Simulation summary

* perovskite EuMnO3: B3LYP, Reuss's bound, as under hydrostatic pressure bulk modulus 129 GPa [experiment: bulk modulus 185 GPa (orthorhombic, synchrotron XRD)]
* Ba3V4O13 [C2/c]: r²SCAN+rVV10 calculated band gap 3.39 eV
* ZnCr2O4 [Fd-3m]: HSE06 lattice constant a 8.321 Å [experiment: a = 8.327 Å (spinel, X-ray diffraction)]
* C15 LuRh2 [Fd-3m]: PBE+D3 volume 16.9 Å³ per atom [experiment: volume 17.04 Å³/atom (diffraction)]
* bcc Nb: revTPSS bulk modulus 182 GPa [experiment: bulk modulus 170.3 GPa (bcc)]
* AlH3 [R-3c]: PBE energy of formation 0.00 eV per atom [experiment: formation enthalpy -11.4 kJ/mol (powder, calorimetry)]
* B11 TiAu [P4/nmm]: r²SCAN+D4 volume 16.7 Å³ per atom [experiment: TiAu (Pm-3m): volume 17.23 Å³/atom (diffraction)]
* scheelite-type PbWO4, on the r2SCAN structure: evGW0 calculated band gap 5.33 eV [experiment: optical gap 3.8 eV (Urbach fit of room-temperature absorption edge)]
* KI [Fm-3m]: RPBE static permittivity 7.0 [experiment: static permittivity 5 (298 K, at 94 GHz)]
* chalcopyrite LiInTe2, on the r2SCAN+rVV10 structure: PBE0 calculated least direct gap 2.95 eV [experiment: band gap 1.46 eV (chalcopyrite)]
* CdI2-type CoI2: AM05 (remark: it relaxed far from the starting structure) spin moment of Co 0.85 μB
* LaVO4 [P21/c]: PBE+D3 (remark: the highest polar mode's) TO phonon at Γ 862 cm⁻¹
* Cd12Ge17B8O58 [P-4], on the r2SCAN structure: G0W0 from PBE calculated band gap 4.18 eV [experiment: Cd12Ge17B8O58 (phase not stated): band gap 4.27 eV (powder)]
* stannite-type Cu2ZnGeSe4, on the r2SCAN structure: HSE06 with spin-orbit coupling calculated band gap 0.72 eV [experiment: Cu2ZnGeSe4 (I-4): band gap 1.38 eV (powder, diffuse reflectance)]
* BaMn2As2 [I4/mmm]: r²SCAN+D4 spin moment of Mn 3.92 μB [experiment: ordered moment 3.9 μB (ThCr2Si2 type, for Mn)]
* α-SnSe: PBE static permittivity 36.3 [experiment: static permittivity 45 (orthorhombic, distorted NaCl)]
* La3Te4 [I-43d]: HSEsol calculated band gap 0.00 eV
* magnetoplumbite (PbFe12O19): revPBE lattice constant a 5.920 Å, lattice constant c 23.379 Å [experiment: a = 5.894, c = 23.098 Å (M-type hexagonal)]
* β-K2SO4-type Tl2SeO4: B3LYP (remark: it relaxed far from the starting structure) energy of formation -0.87 eV per atom [experiment: formation enthalpy -635.8 kJ/mol, or -0.9414 eV/atom (298.15 K, solubility measurements)]
* EuIn2As2 [P63/mmc]: HSEsol energy of formation -0.76 eV per atom
* 2H-GaS: BLYP (remark: it relaxed far from the starting structure) lattice constant a 3.721 Å, lattice constant c 25.273 Å [experiment: a = 3.59 Å]
* zinc blende BeTe: r²SCAN+D4 bulk modulus 61 GPa [experiment: bulk modulus 66.8 GPa (zinc blende (B3), powder, 300 K)]
* HoPO4 [I41/amd]: B3LYP (remark: the highest of several in any direction) LO phonon at Γ 1180 cm⁻¹
* antifluorite Mg2Ge [Fm-3m]: PBE volume 22.0 Å³ per atom